trigonal ordered In0.75Ga0.25As in P3m1 by DFT (LDA) => theoretical energy gap 0.00 eV; vs experiment: In0.75Ga0.25As (alloy, F-43m): band gap = 0.57 eV (13 K, photoluminescence)
orthorhombic ordered In0.75Al0.25As0.75Sb0.25 in Pmm2 by DFT-PBEsol => K_0 54 GPa
tetragonal Al2Os2NdB in P4/mmm by DFT (LDA) => DOS near E_F (about ±0.2 eV) 2.431 states/eV per atom, spin polarization near E_F 85.76 %, largest local magnetic moment (spin contribution) 3.196 μ_B
tetragonal Cu2PtTi in P4/mmm, on the lattice of HfPtCu2 by SCAN => theoretical energy gap 0.00 eV
orthorhombic TiTaCN in Pmn21 by PBEsol+DMFT => largest paramagnetic-state d-shell local moment at long times 0.060 μ_B, maximum equal-time d-shell moment 1.499 μ_B, quasiparticle mass renormalisation 1.082
K3GeSe3 in C2/m, -1.2% biaxial strain in the (010) plane by evGW@r2SCAN => theoretical minimum direct band gap 4.181 eV
trigonal FeInPbF6 in P3m1 by SevenNet-0 (machine-learned potential) => volume 16.7 Å³ per atom
trigonal Ca2MgF6 in P-31m, -3% uniaxial strain along [0001] by DFT-PBEsol (remark: without LO-TO splitting) => maximum zone-center phonon frequency (no LO-TO splitting) 429 1/cm
kesterite-type ZnCu2GeTe4, -1.5% biaxial strain in the (001) plane by DFT-r2SCAN (remark: without LO-TO splitting) => maximum zone-center phonon frequency (no LO-TO splitting) 218 1/cm
InSbO2 in P63/mmc by DFT-HSE06 => softest optical mode frequency at q = 0 (negative if unstable) 43.40 1/cm
trigonal Zn2Pd2MgBa in P-3m1, +1% biaxial strain in the (11-20) plane by DFT-PBEsol => softest optical mode frequency at q = 0 (negative if unstable) 58.56 1/cm
trigonal AlB5N6 in P3m1, +2.25% biaxial strain in the (0001) plane by DFT-r2SCAN => energy difference ΔE with respect to the unstrained lattice 16.70 meV/atom, direction-averaged in-plane stress σ_ip (positive for tension) 17.77 GPa
triclinic InCuGeTe3Se in P1 by PET-OMAD-S (machine-learned potential) (remark: without LO-TO splitting) => maximum zone-center phonon frequency (no LO-TO splitting) 231 1/cm
monoclinic GaGeTe in C2/m, +2.25% uniaxial strain along [100], other dimensions held by PBE0-1/3 => theoretical minimum direct band gap 1.506 eV
rhombohedral AuSr2P in R-3m by DFT-PBEsol => G_VRH 18.86 GPa, aggregate Young's modulus Y (VRH) 47.98 GPa, C11 69.13 GPa, C12 21.75 GPa, C13 28.25 GPa
cubic AlCr3 in Pm-3n by DFT-PBEsol => volume 11.7 Å³ per atom
monoclinic Zr3CaSr2N6 in C2/m by DFT-PBEsol => formation energy from the elements -1.52 eV per atom
monoclinic ordered MoSe0.5Te1.5 in Pm, -1.5% uniaxial strain along [100] by r2SCAN+D3(BJ) => cell parameter a 6.205 angstrom, cell length b 3.429 angstrom, c 7.008 angstrom, volumetric mass density 7.280 g/cm³, average nearest-neighbour interatomic distance 2.637 angstrom, shortest bond length from Se to its first coordination sphere 2.503 angstrom
rhombohedral Pd2BaGe in R-3m by BEEF-vdW => DOS near E_F (about ±0.2 eV) 0.636 states/eV per atom
cubic LiBC4P4 in P-43m by AK13 (remark: doubtful) => direction-averaged hole mass m_h (harmonic mean) 4.876 m_e
cubic SnIrScMg in F-43m by DFT-PBEsol => K_0 129 GPa
monoclinic ordered MgSn0.5Si0.5O3 in C2/m by DFT-HSE06 => theoretical energy gap 4.70 eV
orthorhombic Mg4IrPdLa2 in Amm2 by DFT-r2SCAN => softest optical mode frequency at q = 0 (negative if unstable) 56.40 1/cm
Sr2CdO2Br2 in C2/m by WC => softest optical mode frequency at q = 0 (negative if unstable) 64.43 1/cm
tetragonal MgPd2Sc3 in P4/mmm by DFT (LDA) => DOS near E_F (about ±0.2 eV) 0.788 states/eV per atom
tetragonal ordered LaAs0.5Sb0.5 in P4/mmm by DFT-PBEsol => volume 31.1 Å³ per atom
tetragonal Ga2Ni2La in I4/mmm by DFT-HSE06 => softest optical mode frequency at q = 0 (negative if unstable) 52.98 1/cm
HfZrS2Te2 in P3m1 by optPBE-vdW => DOS near E_F (about ±0.2 eV) 0.216 states/eV per atom, G_VRH 13.78 GPa, aggregate Young's modulus Y (VRH) 35.09 GPa, C11 87.42 GPa, C12 20.28 GPa, C13 8.79 GPa
tetragonal TiKF2Cl2 in P4/mmm by DFT-r2SCAN => cell parameter a 3.911 angstrom, c 8.257 angstrom, volumetric mass density 2.575 g/cm³, average nearest-neighbour interatomic distance 2.331 angstrom
trigonal Cd2CaAs2 in P-3m1 by PET-MAD-S 1.6 (machine-learned potential) => volume 24.2 Å³ per atom; vs experiment: volume = 23.99 Å³/atom (diffraction)
triclinic Sn3As2SeS5 in P1 by DFT-PBEsol => average distance between each Se atom and its closest neighbour 2.454 angstrom
ZrIrAgIn in F-43m by MACE-MPA-0 (machine-learned potential) (remark: without LO-TO splitting) => maximum zone-center phonon frequency (no LO-TO splitting) 155 1/cm